{"compound": "P3SbY4", "space_group": "Cmmm", "method": "r²SCAN+SOC", "DOS within ~0.2 eV of EF [states/eV per atom]": 0.086}
{"compound": "ε-NTi2", "space_group": "P42/mnm", "system": "uniaxial strain ∥ [110]: +1.5%", "method": "GFN1-xTB (tight binding)", "volume [Å3/atom]": 12.4, "lab value": "unstrained NTi2 (P42/mnm): volume 12.37 Å³/atom (diffraction)"}
{"compound": "Ba2HFI2", "space_group": "P-4m2", "system": "+0.8% uniaxial strain along [110]", "method": "LDA", "volume [Å3/atom]": 26.4}
{"compound": "AsAuGe", "space_group": "R3m", "method": "PET-MAD-S 1.6+D3(BJ) (machine-learned potential)", "elastic stiffness c44 [GPa]": 12.25, "Poisson's ratio (Hill)": 0.306, "longitudinal wave velocity of the polycrystalline aggregate [km/s]": 3.546, "polycrystalline transverse sound velocity [km/s]": 1.874, "Debye temperature (elastic) [K]": 216.3}
{"compound": "BiLuO4", "space_group": "C2/c", "method": "PBEsol", "remark": "doubtful", "static relative permittivity": 24.5}
{"compound": "Al3As5In2", "space_group": "I-4m2", "system": "under 4 GPa", "method": "HSE06", "dilatation ΔV/V [%]": -5.096}
{"compound": "C4Si3Ti", "space_group": "Amm2", "system": "uniaxial strain ∥ [010]: +0.75%", "method": "GFN1-xTB (tight binding)", "volume [Å3/atom]": 11.4}
{"compound": "BiFO", "space_group": "R-3m", "system": "with the lattice vectors of ErOF", "method": "PBEsol+U", "calculated Eg (direct) [eV]": 3.104, "lab value": "unstrained BiFO (P4/nmm): band gap 3.64 eV"}
{"compound": "Sc4Al2CN", "space_group": "P-3m1", "system": "on the lattice of Sc4Ga2CN", "method": "PBEsol", "room-temperature resistivity [uOhm cm]": 70.5}
{"compound": "C3Si3Sn2", "space_group": "Pm", "method": "PET-OMat-S (machine-learned potential)", "remark": "without LO-TO splitting", "highest Γ-point phonon frequency [cm^-1]": 949}
{"compound": "C2Hf4PSb", "space_group": "P-6m2", "method": "PBEsol", "remark": "without LO-TO splitting", "highest Γ-point phonon frequency [cm^-1]": 557}
{"compound": "CuNbRuTa", "space_group": "P2/m", "method": "PBEsol+DMFT", "calculated band-gap energy [eV]": 0.00}
{"compound": "Ba2OS3Sn", "space_group": "Immm", "method": "r2SCAN", "volume [Å3/atom]": 24.3}
{"compound": "Al2N4ScY", "space_group": "C2/m", "system": "under biaxial strain of +2.4% in the (010) plane", "method": "HSE06", "calculated Eg (direct) [eV]": 2.521}
{"compound": "BiCs2F6", "space_group": "P-3m1", "method": "r2SCAN", "volume [Å3/atom]": 20.4}
{"compound": "AlF5Fe", "space_group": "Immm", "method": "MN15", "highest spin magnetic moment among all atomic sites [μ_B]": 3.762}